First-principles data

formula & space group & system & method & remark & result & expt. \\
\hline
NiCuIn & P3m1, #156 & - & SevenNet-0 (machine-learned potential) & - & heat of formation 0.15 eV/atom & - \\
Nb2WIrO8 & Cmm2, #35 & - & TPSS & doubtful & density of states N(E) averaged over approximately EF ± 0.4 eV 0.326 states/eV per atom & - \\
HfZr3O8 & P-4m2, #115 & under biaxial strain of -0.75% in the (001) plane & DFT-PBE & - & lattice parameter along the a axis 3.589 Å; lattice parameter c 10.58 Å; mass density 7.069 g/cm^3; average nearest-neighbour interatomic distance 2.069 Å; shortest O–X distance (X in the first shell) 2.065 Å; longest O–X distance (X = first-shell neighbor) 2.071 Å & - \\
SnS2 & Fd-3m, #227 & - & PBE+D3(BJ)+SOC & doubtful: it includes the strain energy of another functional's geometry & heat of formation -0.52 eV/atom & SnS2 (P-3m1): formation enthalpy = -153.6 kJ/mol (298 K) \\
WTi3Si4 & Pmm2 & at 8 GPa & DFT-PBEsol & - & density of states N(E) averaged over approximately EF ± 0.2 eV 0.471 states/eV per atom & - \\
CdBrI & - & sheet, -0.8% biaxial strain in its plane & DFT-PBE & doubtful & ionisation energy 6.55 eV & - \\
Ca3O2Se & P-3m1, #164 & - & DFT-PBEsol & - & Debye temperature ΘD from the average sound velocity 483.2 K & - \\
Li6SbAsO8 & P2, #3 & - & DFT-PBEsol & - & lattice parameter along the a axis 5.006 Å; unit cell dimension b 5.949 Å; lattice parameter c 5.082 Å; mass density 4.255 g/cm^3; average nearest-neighbour interatomic distance 1.938 Å; conventional-cell β 109.2 degrees & - \\
Ge2SbScSe5 & - & two-dimensional crystal, biaxial in-plane strain ε = +2% & WC & - & calculated smallest direct gap 0.665 eV & - \\
Sr2ZrO4 & Pbam, #55 & under biaxial strain of -1% in the (010) plane & DFT-PBE & - & strain energy Es 1.919 meV atom⁻¹; mean in-plane stress σ∥ (positive = tensile) -1.880 GPa & - \\
Sc2Zr2Al3 & P6/mmm & - & DFT-PBEsol & - & heat of formation -0.42 eV/atom & - \\
TaO2F & P42/mmc, #131 & under an applied pressure of 4.5 GPa & HSE06@PBE & - & calculated smallest direct gap 4.417 eV & TaO2F (perovskite-type with empty A site, Pm-3m) at ambient pressure: band gap = 4.1 eV (powder, diffuse reflectance) \\
akimotoite (MgSiO3) & R-3, #148 & under biaxial strain of +3% in the (0001) plane & rigid-ion Morse (force field) & - & mean atomic volume 9.7 Å³ per atom & unstrained MgSiO3 (R-3): volume = 8.75 Å³/atom (diffraction) \\
CdO & - & two-dimensional crystal, constrained to the SnO lattice & DFT-PBE & - & highest Γ-point phonon frequency of the simulation cell 432.0 cm^-1 & - \\
ZrRu3Si2Ge2 & Pm, #6 & constrained to the ZrPt3Si2Ge2 lattice & DFT-r2SCAN & - & average nearest-neighbour interatomic distance 2.494 Å; average distance from the Ru site to its first coordination shell 2.705 Å & - \\
CdCl2 & R-3m, #166 & under biaxial strain of -0.75% in the (0001) plane & rev-vdW-DF2 & - & strain energy Es 0.823 meV atom⁻¹; mean in-plane stress σ∥ (positive = tensile) -0.500 GPa & - \\
TaHfN & P4/nmm, #129 & - & DFT-PBE & - & density of states N(E) averaged over approximately EF ± 0.2 eV 0.473 states/eV per atom & - \\
Cu3In2AlO6 & C2/m, #12 & under an applied pressure of 6 GPa & DFT-PBE & - & calculated bandgap 0.71 eV & - \\
PdAuSn8 & C222 & -1.5% biaxial strain in the (001) plane & rSCAN & - & calculated bandgap 0.00 eV & - \\
CuZn2ScS4 & I-42m, #121 & - & PET-MAD-S 1.6 (machine-learned potential) & - & modulus of rigidity (Hill average) 23.03 GPa; isotropic Young's modulus in the Voigt–Reuss–Hill (VRH) scheme 62.62 GPa; elastic constant C11 89.76 GPa; elastic constant C12 62.93 GPa; elastic constant C13 66.48 GPa; elastic constant C33 98.35 GPa & - \\
Li2HOI & Pnma, #62 & - & DFT-PBEsol & - & minimum optical phonon frequency ω_min at the Γ point (imaginary modes negative) 25.94 cm^-1; direction-averaged optical dielectric constant 2.879; n_avg (long-wavelength limit, mean over directions) 1.697 & - \\
NaSn2As2 & R-3m, #166 & +1% biaxial strain in (0001), no Poisson relaxation & PET-OMat-S (machine-learned potential) & - & strain energy Es 1.745 meV atom⁻¹; mean in-plane stress σ∥ (positive = tensile) 1.030 GPa & - \\
Pt2Si3 & P-3m1, #164 & - & DFT-PBE & - & density of states N(E) averaged over approximately EF ± 0.2 eV 0.433 states/eV per atom & - \\
TaRuC2 & P4/mmm, #123 & - & DFT-PBE & - & net magnetic moment μ 0.11 μ_B/atom & - \\